AlGaCu2Te2S2 [#5]
functional: HSE06 hybrid DFT
cell volume per atom: 23.0 Å^3/atom

YAl7N8 (yttrium aluminum nitride) [#8], (001) facet
functional: r2SCAN meta-GGA
surface energy γ: 1.66 J/m2

Na6MgO4 (sodium magnesium oxide) [#186]
functional: r2SCAN+rVV10
E_form: -1.67 eV atom⁻¹

MgCdZn2Se4 (magnesium cadmium zinc selenide) [#121], (103) facet
functional: r2SCAN meta-GGA
surface energy γ: 0.55 J/m2

Ag2CO3 [#11]
functional: r2SCAN meta-GGA
cell volume per atom: 12.5 Å^3/atom
experiment: volume 12.57 Å³/atom (diffraction)

ZnCu2SiTe2S2 [#5]
functional: r2SCAN+rVV10
cell volume per atom: 21.8 Å^3/atom

Nb2NiTe2O10 [#2]
functional: r2SCAN+U
E_form: -2.04 eV atom⁻¹

α-TaBiO4
functional: r2SCAN with independent particles and HSE06's gap, where absorption reaches 1 per μm
remark: 0.31 eV above the gap
photon energy at α = 1 × 10⁴ cm⁻¹: 4.77 eV